Calculated properties

When CaNb2N4 in Pnma is calculated with HSE06, the theoretical smallest direct band-gap energy Eg,dir is 2.21 eV and the theoretical band gap with SOC is 2.16 eV. When CdO6Sb2 in P-31m, #162 is calculated with HSE06, the theoretical smallest direct band-gap energy Eg,dir is 3.84 eV. When strontium cobalt oxide (SrCo2O4) in Pmmn, #59 is calculated with HSE06, the theoretical smallest direct band-gap energy Eg,dir is 4.11 eV and the theoretical band gap with SOC is 4.03 eV. When C2CaN2Se2 in C2/c, #15 is calculated with HSE06, the theoretical smallest direct band-gap energy Eg,dir is 4.16 eV, the theoretical band gap with SOC is 4.07 eV, the theoretical density is 3.06 g/cm3 and the decomposition energy ΔEd (compound minus competing phases) is 363 meV atom⁻¹. When Rb2Pt3S4 in Fmmm is calculated with HSE06, the theoretical smallest direct band-gap energy Eg,dir is 2.64 eV, the theoretical band gap with SOC is 2.46 eV, the theoretical density is 6.30 g/cm3 and the decomposition energy ΔEd (compound minus competing phases) is -24 meV atom⁻¹. When bismuth scandium telluride (BiScTe3) in R3m, #160 is calculated with HSE06, the theoretical smallest direct band-gap energy Eg,dir is 1.47 eV and the theoretical band gap with SOC is 0.06 eV. When manganese aluminum chromium sulfide (Mn2AlCr3S8) in R-3m, #166 is calculated with HSE06, the theoretical smallest direct band-gap energy Eg,dir is 2.48 eV. When O11S2V2 in C2/c, #15 is calculated with HSE06, the theoretical smallest direct band-gap energy Eg,dir is 3.53 eV. We ran HSE06 on Pd2Se3 in Pmmn and found that its theoretical smallest direct band-gap energy Eg,dir is 1.02 eV. When Cd4Te3Se in I-42m is calculated with HSE06, the theoretical smallest direct band-gap energy Eg,dir is 1.48 eV and the theoretical band gap with SOC is 1.22 eV. We ran HSE06 on silver mercury indium selenide (AgHg2InSe4) in I-42m, #121 and found that its theoretical smallest direct band-gap energy Eg,dir is 0.36 eV. When AgCuZnGeTe4 in I-4 is calculated with HSE06, the theoretical smallest direct band-gap energy Eg,dir is 0.42 eV, the theoretical band gap with SOC is 0.19 eV, the theoretical density is 5.84 g/cm3 and the decomposition energy ΔEd (compound minus competing phases) is 20 meV atom⁻¹. When strontium bismuth oxide (SrBi2O6) in P-31m, #162 is calculated with HSE06, the theoretical smallest direct band-gap energy Eg,dir is 3.05 eV, the theoretical density is 6.97 g/cm3 and the decomposition energy ΔEd (compound minus competing phases) is 24 meV atom⁻¹. We ran HSE06 on lanthanum magnesium titanate in R-3, #148 and found that its theoretical smallest direct band-gap energy Eg,dir is 5.02 eV. When cubic perovskite lead(II) titanate is calculated with HSE06, the theoretical smallest direct band-gap energy Eg,dir is 2.73 eV and the theoretical density is 8.34 g/cm3. When PbTiO3 (P4mm) is measured, the density is 7.9 g/cm³ (single crystal). When silver metaniobate in C2/m, #12 is calculated with HSE06, the theoretical smallest direct band-gap energy Eg,dir is 3.14 eV. As measured, AgNbO3 (Pbcm) has an optical gap of 2.8 eV (roughly, at an unstated temperature, by optical absorption, on a polycrystal).